According to PBE, a (001) film of In (about 13 Å thick, with Ag for the outermost In) has a mean NN distance of 2.968 angstrom, a z_max − z_min of the atomic positions of 9.676 angstrom and a nearest-neighbour separation between a substitutional atom and the host film of 2.867 angstrom.
According to LDA, a (0001) film of Ni (about 8 Å thick, with Fe for the outermost Ni) has a near-Fermi-level density of states (DOS, window half-width ≈ 0.2 eV) of 1.146 states/eV per atom, a spin polarization near the Fermi level of -41.68 % and a largest on-site spin moment of 2.121 μ_B.
At the r2SCAN+rVV10 level, the As_C× defect in Nb2CAs MAX phase (32-atom cell, from the pure elements) shows an E_form of 2.17 eV.
According to MACE-MPA-0 (machine-learned potential), the Ti_V defect in Zr3VC4 (Pm-3m) (1 in 4) has a substitution energy of -1.47 eV.
According to PW91, the Pt_Ni defect in HfNi2Si2 (I4/mmm) (1 in 10) has a near-Fermi-level density of states (DOS, window half-width ≈ 0.4 eV) of 0.516 states/eV per atom.
At the PBE level, SiO2 (I41/amd) shows a cell parameter a of 3.525 angstrom, a c-axis lattice parameter of 8.534 angstrom, a D_calc of 3.763 g/cm^3, a mean NN distance of 1.773 angstrom and a shortest interatomic distance d_min of 1.773 angstrom. Measurements on SiO2 (amorphous, fused quartz) find a density of 2200 kg/m³, or 2.2 g/cm³ (298 K).
At the PBE level, ZnO (F-43m) shows a volume of 12.4 Å3/atom. As measured, ZnO (P63mc) has a volume of 11.90 Å³/atom (293 K, diffraction).
According to LDA, an ultrathin sheet of alpha-GeSe (1 layer) (remark: doubtful) has a cleavage energy of 0.41 J/m².
At the PBE level, HfNbO4 (P-4m2) (remark: doubtful) shows a near-Fermi-level density of states (DOS, window half-width ≈ 0.4 eV) of 0.522 states/eV per atom.
At the r²SCAN level, lanarkite (Pb2SO5) (remark: doubtful) shows a directional harmonic mean hole mass ⟨1/mh*⟩⁻¹ of 1.831 mₑ.
At the rSCAN level, an ultrathin sheet of NbMoS4 (Pmma) (2 layers) shows a calculated band gap Eg of 0.00 eV.
At the RPBE level, the WC-type VN (11-20) surface (P-6m2) (8.2 Å film) (remark: doubtful: it includes the strain energy of another functional's geometry) shows a specific surface energy of 2.99 J/m².
At the HSE06 level, the Sb_Te defect in Cd2SeTe (P3m1) (1 in 9) shows a total magnetization of the cell of 1.001 μ_B and a largest on-site spin moment of 0.208 μ_B.
At the PBE0@PBE level, Mg2CdZn3S6 (P3m1) shows a calculated largest gap near EF of 3.641 eV and a calculated electronic gap between occupied and empty levels of 3.641 eV.
At the PET-MAD-S 1.6 (machine-learned potential) level, CsKF2 (P4/mmm) shows a volume of 23.7 Å3/atom.
According to rev-vdW-DF2, an ultrathin sheet of SnBiSbS4 (R3m) (2 layers) (remark: doubtful) has an E_vac − E_CBM of 5.50 eV.
According to PET-OMat-S (machine-learned potential), Sn substituting for Al in ScAlO3 (R3c) (1 in 8) has a substitution energy of 5.10 eV.
According to r²SCAN, the Hg_Ga defect (next to 3 As and 1 Sb) in In2GaSbAs2 (P3m1) (1 in 6) has a substitution energy of 0.85 eV.
At the HSE06 level, the (0001) surface of trigonal Te (P3121) (6.0 Å film) shows an ionization potential of 5.94 eV. In experiments on Te (P3121), the ionisation energy is 4.9 eV (sum of gap and electron affinity).
At the PBEsol level, LiRuIn2 (Fm-3m) shows a calculated band gap Eg of 0.00 eV.
At the WC level, the Cl_O defect (site 3 of 3) in TiV3O8 (Cmmm) (1 in 16) (remark: doubtful: it includes the strain energy of another functional's geometry) shows a substitution energy of 2.69 eV.
At the PBEsol level, the (001) surface of monoclinic HfO2 (P21/c) (5.3 Å film) (remark: doubtful: it includes the strain energy of another functional's geometry) shows a specific surface energy of 1.39 J/m².
According to MS2, HfZr4N5 (C2/m) has a near-Fermi-level density of states (DOS, window half-width ≈ 0.4 eV) of 0.308 states/eV per atom.
According to PW91, the NiPd (11-20) surface (R-3m) (8.1 Å film) has a magnetic moment per atom of 0.56 μB per atom.
According to PBE+D3(BJ), a sheet of BiSbSe2Te (R-3m) (1 layer) has a cleavage energy of 0.43 J/m².
According to PW91, InGaAl4As4Sb2 (Cm) has a calculated band gap Eg of 0.85 eV.
According to PET-OMAD-S (machine-learned potential), Mg2Cd4SSe5 (P3m1) has a polycrystalline shear modulus in the Voigt-Reuss-Hill approximation of 13.59 GPa, a VRH Young's modulus of 37.39 GPa, a C11 of 69.28 GPa, a C12 of 43.94 GPa, a C13 of 36.79 GPa and a C33 of 77.04 GPa.
According to PBE, the Sb_S defect (site 3 of 5) in Zn6S5Se (P3m1) (1 in 20) (remark: doubtful: the moment doesn't fit the electron count, so bands are partly filled on this k-mesh) has a total magnetization of the cell of 0.558 μ_B and a largest on-site spin moment of 0.134 μ_B.
At the PBE+D3(BJ) level, an ultrathin sheet of Ti2Cl3Br3 (R3) (2 layers) shows a magnetic moment per atom of 0.25 μB per atom.
According to r²SCAN, the (11-20) surface of ScP (P63/mmc) (9.2 Å film) has a near-Fermi-level density of states (DOS, window half-width ≈ 0.2 eV) of 0.188 states/eV per atom.
According to PBEsol, a neutral Ga vacancy in calcite-type GaBO3 (R-3c) (40-atom cell, from the pure elements) has an E_form of 10.24 eV.
According to HSE06@PBE, GeSi3O8 (Cmmm) has a calculated band gap Eg of 5.55 eV.